Q: What does DFT (LDA) give for YHg in Pm-3m, cubic (ε_biax = +2% in the (001) plane)?
A: The volume is 24 Å³ per atom.
Experiment gives unstrained YHg (Pm-3m) a volume of 24.96 Å³/atom (diffraction).

Q: What does DFT (r2SCAN) give for Zr6PtZn in Pm-3, cubic (remark: doubtful: it includes the strain energy of another functional's geometry)?
A: The energy of formation is -0.4 eV per atom.

Task: estimate the PET-MAD-S 1.6+D3(BJ) (machine-learned potential) result for ordered Ga0.75Al0.25Sb in Pmm2, orthorhombic ([010] axis strained uniaxially by -0.75%).
Answer: energy relative to the unstrained cell 0.372 meV/atom and uniaxial stress, positive in tension -0.559 GPa

Q: What does DFT (PBE) give for ordered AlAs0.5Sb0.5 in P-4m2, tetragonal?
A: The volume is 27 Å³ per atom.

Task: estimate the WC result for Co2ZrSi2 in I4/mmm, tetragonal ([110] axis strained uniaxially by -1.5%).
Answer: density of states within about 0.2 eV of the Fermi level 0.479 states/eV per atom

Q: What does DFT (PBE) give for PdNi3GeSi3 in Pm?
A: The density of states within about 0.2 eV of the Fermi level is 0.318 states/eV per atom.

Task: estimate the PET-OMat-S (machine-learned potential) result for Ti2WAl5 in Pmm2 (+1% biaxial strain in the (001) plane).
Answer: volume 16 Å³ per atom

Task: estimate the r²SCAN+rVV10 result for Au2CuClBr2 in P3m1 (remark: doubtful).
Answer: density of states within about 0.2 eV of the Fermi level 0.203 states/eV per atom

Task: estimate the GW (G₀W₀@PBE) result for cubic perovskite CsCaCl3 in Pm-3m (-3% biaxial strain in the (110) plane).
Answer: calculated band gap 8.2 eV

Task: estimate the vdW-DF-cx result for CaSc2ZrO6 in R32 (remark: doubtful: it includes the strain energy of another functional's geometry).
Answer: energy of formation -3.6 eV per atom

Task: estimate the DFT (PBEsol) result for CdInTeSe in P4/mmm (+4.5% uniaxial strain along [110], other dimensions held).
Answer: mean distance to the nearest neighbour 2.917 Å, shortest distance from In to its first shell of neighbours 2.917 Å and longest distance from In to its first shell of neighbours 3.091 Å

Q: What does WC give for IrCu5 in R-3m, rhombohedral (at p = 3 GPa)?
A: The density of states within about 0.2 eV of the Fermi level is 0.623 states/eV per atom.

Q: What does SevenNet-l3i5 (machine-learned potential) give for aluminum monoxycarbide (Al2CO) in P-6m2, hexagonal?
A: The volume is 11 Å³ per atom.

Task: estimate the rev-vdW-DF2 result for Ge2As2Te5 in P-3m1, trigonal (at p = 0.5 GPa).
Answer: lattice constant a 4.139 Å, lattice constant c 16.55 Å, density 6.311 g/cm³, mean distance to the nearest neighbour 2.910 Å, shortest distance from Ge to its first shell of neighbours 2.950 Å and longest distance from Ge to its first shell of neighbours 2.974 Å
When Ge2As2Te5 (trigonal, P-3m1) at ambient pressure is measured, a = 4.084, c = 17.01 Å and the density is 6.3 g/cm³ (X-ray density).

Task: estimate the DFT (LDA) result for Ti4Ni4GeSi3 in Pm, monoclinic (at p = 16 GPa).
Answer: calculated band gap 0.0 eV

Q: What does PBE+D3 give for Pb4C3Ge in Amm2 (remark: doubtful: it includes the strain energy of another functional's geometry)?
A: The energy of formation is 1.3 eV per atom.

Q: What does DFT (PBEsol) give for tetracobalt nitride (Co4N) in Pm-3m, cubic?
A: The density of states at the Fermi level is 1.482 states/eV per atom, the spin polarisation near the Fermi level is -81.98 %, the shear modulus (Hill average) is 113.3 GPa, the Young's modulus (Hill average) is 295.8 GPa, the elastic constant C11 is 462.9 GPa and the elastic constant C12 is 149.0 GPa.

Task: estimate the SCAN result for Ti2Ni2GeSi in P2_1/m, monoclinic (ε_biax = -1% in the (010) plane).
Answer: calculated band gap 0.0 eV

Task: estimate the DFT (LDA) result for Pt2NiCu9 in P4/mmm, tetragonal (ε_biax = -1% in the (110) plane).
Answer: strain normal to the (110) plane 1.094 %

Q: What does rev-vdW-DF2 give for beta-Sn in I41/amd (remark: without LO-TO splitting)?
A: The top optical phonon is 113 cm⁻¹.
When it is measured, the highest zone-centre phonon is 132.5 cm⁻¹ (β-Sn, Γ5 mode, neutron scattering).

Q: What does DFT (PBEsol) give for HfSnO4 in Cmmm, orthorhombic?
A: The density is 8.122 g/cm³, the mean distance to the nearest neighbour is 2.073 Å, the lattice constant a is 6.774 Å, the lattice constant b is 6.825 Å, the lattice constant c is 3.195 Å and the shortest distance from Sn to another atom is 2.073 Å.

Q: What does DFT (LDA) give for a 2D sheet of gallium(II) sulfide (GaS)?
A: The electron affinity is 3.8 eV.

Task: estimate the rev-vdW-DF2 result for W2Ta2Se7Te in P3m1, trigonal.
Answer: calculated band gap 0.0 eV

Task: estimate the PBE+D3 result for silicon dioxide (SiO2) in P6_222, hexagonal.
Answer: volume 14 Å³ per atom
Experiment gives it a volume of 13.23 Å³/atom (diffraction).